DFT results

r²SCAN+SOC run on Mg₂Zn₆S₅Se₃ (#156), point defect Li_{Zn} (site 3 of 6), site fraction 1/18 (remark: doubtful: it includes the strain energy of another functional's geometry) finished: substitutional energy = 0.39 eV
HSE06 run on Mn₃GeC (#140) (remark: doubtful) finished: mean atomic volume = 14.3 Å^3/atom; vs experiment: volume = 11.68 Å³/atom (diffraction)
LDA run on TiNb₂Mo intermetallic (#225), (110) slab, 11.3 Å thick layer finished: work function = 4.71 eV
HISS run on Mg3CdO4 (Cmmm), S substituting for O (next to 1 Cd and 5 Mg), 1 in 16 finished: calculated widest band gap in the vicinity of the Fermi level = 4.625 eV, calculated HOMO-LUMO gap = 4.625 eV
BEEF-vdW run on W₂Mo₂Ru₁₀AgIr (#44) finished: DOS within ~0.4 eV of EF = 0.778 states/eV per atom
optB88-vdW run on Ca₂Ir₂Al₃ intermetallic (#12), neutral point defect Ir_{Al} (next to 3 Al and 3 Ir), supercell of 28 atoms finished: DOS within ~0.4 eV of EF = 0.517 states/eV per atom
BEEF-vdW run on strontium platinum antimonide SrPtSb₂ (#63) finished: calculated energy gap = 0.00 eV
r2SCAN run on calcium lanthanum nitride CaLaN₄ (#5), neutral point defect V_{La}, 24-atom supercell, referenced to the pure elements finished: formation enthalpy = 4.42 eV
PBEsol+SOC run on Co₃Al intermetallic (#187), (112̄0) slab, 3.8 Å thick layer finished: net spin moment = 1.15 μB/atom
r2SCAN run on Nb2MoCN2 (P3m1) finished: lattice parameter a = 2.941 Å, c-axis lattice parameter = 8.593 Å
HISS run on Na₂Nb₂Se₃S (#156) (remark: doubtful) finished: reciprocal of the direction-averaged inverse hole effective mass = 0.635 m₀
PET-OMAD-S (machine-learned potential) run on Hf₃In₅ intermetallic (#65) finished: Voigt–Reuss–Hill shear modulus = 42.40 GPa, E_VRH = 110.1 GPa, highest Γ-point phonon frequency of the simulation cell = 166.3 cm^-1, νH = 0.298, vL (polycrystal) = 3.686 km s⁻¹, speed of sound (shear waves, polycrystal) = 1.977 km s⁻¹
PBEsol run on wolframite-type InVO4 (P2/c), Br substituting for O (2-fold site), 1 in 16 finished: calculated HOMO-LUMO gap = 0.036 eV
r²SCAN+SOC run on Pt (#194), (101̄1) slab, 8.6 Å thick layer (remark: doubtful: it includes the strain energy of another functional's geometry) finished: E_surf = 1.71 J/m^2; vs experiment: Pt (Fm-3m): mean surface energy = 2.28 J/m² (at the melting point)
HSE06 run on HgTl, (110) film, about 11 Å thick, with Li for the outermost Hg (remark: doubtful) finished: DOS within ~0.2 eV of EF = 0.344 states/eV per atom
rev-vdW-DF2 run on Cd4ZnTe5 (Cm), (010) surface, 6.8 Å film finished: VBM depth below vacuum = 5.32 eV
r2SCAN run on A15 Nb₃Ge finished: lattice parameter a = 5.144 Å; vs experiment: a = 5.174 Å (β-W, arc-melted, annealed)
r2SCAN run on In₃Al₅PAs₇ (#6), neutral point defect V_{Al} (site 2 of 5), 32-atom supercell, referenced to the pure elements finished: formation enthalpy = 4.30 eV
LDA run on ReOF₂ (#12), 2D sheet, 2-layer stack (remark: doubtful) finished: work function = 7.37 eV
HSE06 run on Y₃Sc₃AsS₅ (#8) finished: calculated energy gap = 0.00 eV
r2SCAN run on hafnium zirconium carbide Hf₂Zr₃C₅ (#12) finished: shortest interatomic distance = 2.324 Å
HSE06 run on strontium calcium lead telluride SrCa₂PbTe₄ (#10), point defect I_{Te} (next to 3 Ca, 1 Pb and 2 Sr), site fraction 1/16 finished: calculated widest band gap in the vicinity of the Fermi level = 2.616 eV, calculated HOMO-LUMO gap = 0.000 eV
PBEsol run on CsC₂N₅ (#15), (001) slab, 15.0 Å thick layer finished: E_vac − E_CBM = 2.33 eV
rev-vdW-DF2 run on tantalum tungsten sulfide TaWS₄ (#59), neutral point defect V_{S} (next to 2 Ta and 1 W), supercell of 24 atoms finished: DOS within ~0.4 eV of EF = 0.400 states/eV per atom
r2SCAN run on barium zirconium nitride BaZrN₂, (100) surface slab, thickness ≈ 10 Å, Ca substituted for the outermost Ba finished: E_vac − E_CBM = 1.52 eV
HSE06 run on VW2Si6 (C222), (001) surface, 12.9 Å film finished: calculated energy gap = 0.00 eV
r²SCAN+SOC run on Zr₄IrGa intermetallic (#124) finished: DOS within ~0.4 eV of EF = 1.103 states/eV per atom
HSEsol run on ZrRh5Al4, (101) film, about 9 Å thick (on the ordered crystal's own axes), with Mg for the outermost Al finished: calculated energy gap = 0.00 eV
r²SCAN+SOC run on TaPd₂ intermetallic (#71) finished: DOS within ~0.2 eV of EF = 0.559 states/eV per atom, mean magnitude of the group velocity on the Fermi surface = 5.247 10⁵ m/s
HSE06 run on CoNiCu₃ intermetallic, (112̄0) surface slab, thickness ≈ 7 Å, Ru substituted for the outermost Co finished: DOS within ~0.2 eV of EF = 0.269 states/eV per atom, spin polarization near the Fermi level = 0.55 %, max. atomic spin moment ms = 2.204 Bohr magnetons
PBEsol run on AgInGeO₄ (#82), neutral point defect V_{Ge}, 28-atom supercell, referenced to the pure elements finished: formation enthalpy = 8.49 eV
r2SCAN run on zinc blende MgTe, point defect Zr_{Mg}, site fraction 1/16 finished: total spin moment ms of the cell = 2 Bohr magnetons, max. atomic spin moment ms = 1.306 Bohr magnetons